## beta-PbO2, -0.8% [110] uniaxial strain
PET-OMat-S (machine-learned potential) results
volume: 14.8 Å³ per atom
measured: unstrained PbO2 (P42/mnm): volume 13.87 Å³/atom (diffraction)

## tungsten molybdenum sulfide (WMo2S6), sheet
SCAN results
ionization energy: 6.07 eV

## HfZrN2 in Pmma
PET-OMat-S (machine-learned potential) results
energy relative to the P-6m2 order: 4.208 meV/atom

## gallium arsenide (GaAs) in P6_3/mmc
PBE results
density of states within about 0.2 eV of the Fermi level: 0.448 states/eV per atom
energy relative to the zinc blende structure: 335.2 meV/atom

## tungsten silicide (WSi) in Cmmm
LDA results
density of states within about 0.2 eV of the Fermi level: 0.569 states/eV per atom

## Mn2NCl in P3m1
PBE results
remark: doubtful: it includes the strain energy of another functional's geometry
formation energy: -0.32 eV per atom

## AlSb in F-43m, on the lattice of GaSb
LDA (VWN) results
calculated smallest direct gap: 1.125 eV
measured: unstrained AlSb (F-43m): smallest direct gap 2.3 eV (300 K)

## ordered Si0.5Ge0.5 in R3m
GFN1-xTB (tight binding) results
remark: without LO-TO splitting
highest zone-center phonon: 410 cm⁻¹
measured: Si0.5Ge0.5 (diamond-type random alloy, Fd-3m): highest zone-centre phonon 490 cm⁻¹ (film, 300 K, Raman scattering)

## cesium niobium oxide (Cs3NbO8) in I-42m
LDA results
electron effective mass: 1.68 electron masses

## TiMg2GeO6 in R3, (0001) biaxial strain, ε = -2%
rigid-ion Morse (force field) results
energy relative to the unstrained cell: 11.53 meV/atom
mean in-plane stress, positive in tension: -9.263 GPa

## NbCrCSi in R3m, (0001) biaxial strain, ε = -2.4%
PBEsol results
density of states within about 0.2 eV of the Fermi level: 0.931 states/eV per atom
mean Fermi velocity: 2.680 10⁵ m/s
largest spin moment on one atom: 0.035 μB
energy relative to the unstrained cell: 13.48 meV/atom
mean in-plane stress, positive in tension: -7.484 GPa
spin polarisation near the Fermi level: -9.77 %

## In2AlP2As in P3m1, at 3 GPa
PBEsol results
volume: 23.5 Å³ per atom